Simulation summary

## trigonal GaBP₂ [P3m1], +0.8% biaxial strain in the (0001) plane
GLLB-SC results
electron effective mass: 0.33 electron masses

## CdI2-type CoBr₂
rVV10 results
remark: doubtful
electron effective mass: 5.14 electron masses

## rhombohedral GaAl₂B₂N₅ [R3m]
r2SCAN results
electron effective mass: 0.41 electron masses

## PbZnO2 [P4mm], -1.2% uniaxial strain along [110]
rev-vdW-DF2 results
remark: doubtful
electron effective mass: 0.73 electron masses

## 2H-Si, +0.5% biaxial strain in the (10-10) plane
PBEsol results
remark: doubtful: the gap is so narrow that the bands may be inverted
electron effective mass: 0.27 electron masses
experiment: unstrained Si (phase not stated): electron mass = 0.19 m_e (lowest value of the anisotropic mass)

## monoclinic Al₁₀P₈SbAs [Pm]
LDA results
remark: doubtful
electron effective mass: 0.32 electron masses

## orthorhombic Ba₃ZrTi₂O₉ [Pmm2], -0.8% uniaxial strain along [010]
PBEsol results
electron effective mass: 0.71 electron masses

## rhombohedral InGaZnO₄ [R3m], -1% biaxial strain in the (0001) plane
PBEsol results
electron effective mass: 0.19 electron masses
experiment: unstrained InGaZnO4 (R-3m): electron mass = 0.2 m_e (Seebeck coefficient against carrier density)